| Crystal | Symmetry | System | Functional | Remark | Result | lab value |
|---|---|---|---|---|---|---|
| Ge₃O₈Pb | Cmmm, no. 65 | - | r2SCAN+rVV10 | - | lowest optical phonon at the zone centre (negative if imaginary) 96.41 cm⁻¹ | - |
| Bi₂HgO₆ | P4₂/mnm, no. 136 | - | GGA-PBE | doubtful | density of states within about 0.4 eV of the Fermi level 0.247 states/eV per atom | - |
| BiSbSc₂Se₄Te₂ | - | 2D form, biaxially strained in plane by -1% | HSE | - | calculated smallest direct gap 1.908 eV | - |
| O₅TaV | I4mm, no. 107 | - | GGA-PBEsol | - | density 4.344 g/cm³; mean distance to the nearest neighbour 1.801 Å; lattice constant a 5.099 Å; lattice constant c 9.171 Å; mean distance from the V site to its 5 nearest neighbours 1.795 Å | - |
| Pb2ZrTiO6 | I4mm | - | PW91 | doubtful: it includes the strain energy of another functional's geometry | formation energy -2.48 eV/atom | - |
| TaW₆ | Fmmm, no. 69 | - | r²SCAN | - | density of states within about 0.2 eV of the Fermi level 0.364 states/eV per atom | - |
| Al₅CoNi₄ | P4/mmm, no. 123 | uniaxially strained by -0.5% along [100] | GGA-PBEsol | - | volume 11.6 Å³/atom | - |
| SnO | - | sheet, +4% uniaxial strain in its plane, at right angles to a shortest lattice vector, other dimensions held | HSE06@PBE | - | electron affinity 2.70 eV | - |
| SnWO5 | I4mm | at 9 GPa | HSE06@PBE | - | calculated band gap 3.84 eV | - |
| NiRu | P4/mmm, no. 123 | in the NiFe lattice | GGA-PBEsol | - | elastic Debye temperature 588.5 K | - |
| orthorhombic La₂O₅Ti | - | -3% axial strain along [100] at fixed cross-section | PET-OMat-S (machine-learned potential) | - | energy relative to the unstrained cell 7.231 meV/atom; uniaxial stress, positive in tension -4.944 GPa | - |
| MgO | Fm-3m | +0.8% biaxial strain in the (001) plane | GGA-PBEsol | - | volume 9.4 Å³/atom | unstrained MgO (Fm-3m): volume = 9.34 Å³/atom (diffraction) |
| NbSSe₃W | P3m1, no. 156 | under biaxial strain of +2% in the (0001) plane | GGA-PBE | - | density of states within about 0.2 eV of the Fermi level 0.504 states/eV per atom | - |
| WMoO6 | Pmm2 | -2% biaxial strain in the (010) plane | HSE06@PBE | - | calculated band gap 1.86 eV | - |
| zinc-blende ZnS | F-43m | - | GGA-PBE | doubtful: it includes the strain energy of another functional's geometry | formation energy -0.81 eV/atom | formation enthalpy = -206 kJ/mol, or -1.07 eV/atom (298 K, thermochemical tables) |
| InAl3O6 | Cm | on the lattice of InGa3O6 | GGA-PBEsol | - | mean distance to the nearest neighbour 1.857 Å; mean distance from the Al site to its first shell of neighbours 1.911 Å | - |